We ran revPBE+D3 on rhombohedral Sr₃Cr₂O₈ (R-3m) and found that its volume per atom is 14 Å³/atom. As measured, it has a volume of 13.89 Å³/atom (diffraction).
We ran BLYP on rock-salt europium selenide and found that its volume per atom is 31 Å³/atom. Experiment gives it a volume of 29.66 Å³/atom (diffraction).
When monoclinic gallium(III) selenide is calculated with HSE, the volume per atom is 25 Å³/atom. In the lab, it shows a volume of 24.56 Å³/atom (diffraction).
When monoclinic KSb (P2₁/c) is calculated with HSEsol, the volume per atom is 37 Å³/atom. Experimentally, KSb (P21/c) has a volume of 37.39 Å³/atom (diffraction).
When spinel zinc thiochromite (Fd-3m) is calculated with rVV10, the volume per atom is 18 Å³/atom. Experimentally, ZnCr2S4 (Fd-3m) has a volume of 17.72 Å³/atom (diffraction).
When zinc-blende aluminum arsenide (F-43m) is calculated with GGA-PBE, the volume per atom is 23 Å³/atom. As measured, AlAs (F-43m) has a volume of 22.67 Å³/atom (diffraction).
When tetragonal BaFeSi₄O₁₀ (P4/ncc) is calculated with r2SCAN0, the volume per atom is 14 Å³/atom. As measured, it has a volume of 14.19 Å³/atom (diffraction).
We ran HSEsol on RbOs2O6 (Fd-3m) and found that its volume per atom is 14 Å³/atom. Experiment gives it a volume of 14.37 Å³/atom (300 K, diffraction).
We ran B3LYP on Pt2Al3 (P-3m1) and found that its volume per atom is 16 Å³/atom.
We ran GGA-PBEsol on tetragonal NaAlGe (P4/nmm) and found that its volume per atom is 21 Å³/atom. In experiments on it, the volume is 21.46 Å³/atom (diffraction).
When BeSO4 (I-4) is calculated with MS2, the volume per atom is 12 Å³/atom. In the lab, it shows a volume of 11.59 Å³/atom (diffraction).
We ran PET-OMATPES (a learned potential that was trained on r2SCAN), at its own relaxed structure and not DFT's on Heusler Ru₂MnGa and found that its volume per atom is 13 Å³/atom.
When 1T-NiTe2 (P-3m1) is calculated with HSEsol, the volume per atom is 22 Å³/atom. When NiTe2 (P-3m1) is measured, the volume is 22.94 Å³/atom (diffraction).
We ran HSE on UO2 (Fm-3m) and found that its volume per atom is 14 Å³/atom. As measured, it has a volume of 13.63 Å³/atom (diffraction).
We ran r2SCAN+rVV10 on orthorhombic dicalcium ferrite (Ca₂Fe₂O₅) (Pnma) and found that its volume per atom is 12 Å³/atom. When it is measured, the volume is 12.40 Å³/atom (diffraction).
When L12 FePd3 (Pm-3m) is calculated with revPBE, the volume per atom is 15 Å³/atom.